Sc6TeO4 (C2/m)
functional: MACE-MPA-0 (machine-learned potential)
volume: 14.6 A^3/atom

Cs2KRhCl6 (Fm-3m), on the lattice of Cs2AgRhCl6
functional: DFT-PBEsol
median ħω of optical transitions: 8.589 eV

Fe2Pd3Pt2Ni (Amm2, No. 38), -4.5% axial strain along [010] at fixed cross-section
functional: DFT-r2SCAN
remark: doubtful
energy difference ΔE with respect to the unstrained lattice: 37.34 meV atom⁻¹

layered perovskite K2SrTa2O7, -1% [110] uniaxial strain
functional: DD-RSH-CAM
computed E_g: 5.18 eV
measured: unstrained K2SrTa2O7 (I4/mmm): band gap 3.8 eV (powder, diffuse reflectance)